With DFT-r2SCAN, we obtain for SiO2 (I-42d) a bulk modulus of 201 GPa. As measured, SiO2 (amorphous, fused quartz) has a bulk modulus of 36.4 GPa (ultrasonic). With a calculation of effective masses (r²SCAN on HSE06's structure, without spin-orbit coupling), we obtain for SiC2 (P41212) a density-of-states mass of the electrons of 2.70 mₑ, a density-of-states mass of the holes of 0.58 mₑ, a mean hole mass of 0.57 mₑ, an electrons' least distance to the next band, among the states near their edge of 0.13 eV, an electron mass in the lightest direction of 0.58 mₑ and an electron mass in the heaviest direction of 1.05 mₑ. With DFT-r2SCAN, we obtain for Ca4SnTe5 (P21/m) a density of 4.33 g/cm³, an energy above competing phases of 72 meV/atom and a cohesive energy of 3.81 eV/atom. Calculations on ReSeS (F-43m) with r²SCAN+rVV10 yield a density of 8.80 g/cm³, an energy above competing phases of -6 meV/atom and a cohesive energy of 5.17 eV/atom. With DFT-r2SCAN, we obtain for TiPt7 intermetallic (I4/mmm) a shear modulus of 85 GPa and a Young's modulus of 231 GPa. Calculations on the cobalt silicide Co7Si18 (C2/m) with RPBE (remark: −1.63 eV and −1.77 eV on other faces) yield an adsorption energy of S by RPBE of -1.42 eV. Calculations on the lithium scandium hafnium nitride Li2ScHfN3 (R3m) with DFT-r2SCAN yield a density of 6.39 g/cm³, an energy above competing phases of 23 meV/atom and a cohesive energy of 5.57 eV/atom. With DFT-r2SCAN, we obtain for Hf3In2B4 (P-6m2) a bulk modulus of 153 GPa. Calculations on WC-type MoC with DFT-r2SCAN yield a bulk modulus of 364 GPa. With DFT-r2SCAN, we obtain for the lithium zirconium nitride Li7Zr16N24 (Pmmm) a density of 5.44 g/cm³, an energy above competing phases of 36 meV/atom, a cohesive energy of 6.28 eV/atom and a states at Fermi level of 0.15 per eV per atom. With r²SCAN+rVV10, we obtain for ordered SiSe1.5S0.5 (Cm) a net magnetic moment of 0.0 μB/atom. With DFT-r2SCAN, we obtain for CdP2H (P2/c) a formation energy of -0.1 eV/atom. With DFT-r2SCAN, we obtain for GdLuO3 (Pnma) a formation energy of -3.7 eV/atom. With r²SCAN+rVV10, we obtain for ordered K0.5Na0.5ZnHTe (P21/m) a bulk modulus of 16 GPa. Calculations on CuCo7(TeO4)(SO4)7 (P1) with r²SCAN+U yield a density of 4.05 g/cm³ and an energy above competing phases of 35 meV/atom. Calculations on the gallium iridium oxide GaIr2O6 (P42/mnm) with DFT-r2SCAN yield a shear modulus of 111 GPa and a Young's modulus of 293 GPa. Calculations on Be2GeO4 (R-3) (start: r²SCAN) with G0W0 from r²SCAN yield a least direct gap by G0W0 from r2SCAN of 7.58 eV and an excess of the least direct gap over the band gap by G0W0 from r2SCAN of 0.00 eV. Calculations on V3W2Re2Os2Al (I4/mmm) with DFT-r2SCAN yield a bulk modulus of 299 GPa. With r²SCAN+rVV10, we obtain for As2P2S7 (P21/c) a bulk modulus of 12 GPa. With DFT-r2SCAN, we obtain for metamunirite (NaVO3) a bulk modulus of 37 GPa. Calculations on the bismuth telluride Bi2Te3 (P63mc) with r²SCAN+D4 yield a bulk modulus of 27 GPa. Experimentally, Bi2Te3 (R-3m) has a bulk modulus of 37.4 GPa (at room temperature). With r²SCAN+rVV10, we obtain for the (0 1 0) facet of cesium telluride Cs2Te2 (Pbam) a surface energy of 0.2 J/m2. With r²SCAN+rVV10, we obtain for Zn3Ga2Al4Se12 (C2) a volume of 24 Å³/atom. With DFT-r2SCAN, we obtain for MgHfGe3O9 (R-3) a bulk modulus of 221 GPa. Calculations on geikielite (MgTiO3) (R-3) with HSE06+D3 yield a volume of 10 Å³/atom. When it is measured, the volume is 10.26 Å³/atom (diffraction). Calculations on a neutral aluminum monovacancy (v(Al)) in vanadium aluminum boride VAlB3 (P-3m1) with DFT-r2SCAN yield a change of the net moment by a vacancy of 0.00 μB. Calculations on ordered Cs1.875Li0.125PdI2Cl4 (C2) with HSEsol yield a net magnetic moment of 0.0 μB/atom. Calculations on the (001) surface of TaNi5Bi2 (I4/mmm) (no spin) with r²SCAN+rVV10 yield a surface energy of 0.4 J/m2. With DFT-r2SCAN, we obtain for the (331) surface of Cs2AgBiCl6 double perovskite (Fm-3m) (remark: perhaps lowered by a distortion) a surface energy of 0.2 J/m2. With DFT-r2SCAN, we obtain for the (111) surface of Zr2Ge3 (Pmmn) a surface energy of 1.3 J/m2. Calculations on Ba3Sc2O5F2 (I4/mmm) with DFT-r2SCAN yield a density of 5.39 g/cm³, an energy above competing phases of -14 meV/atom and a cohesive energy of 6.17 eV/atom. With DFT-PBEsol, we obtain for Y5Ge3C (P63/mcm) a density of 5.72 g/cm³ and a states at Fermi level of 0.81 per eV per atom.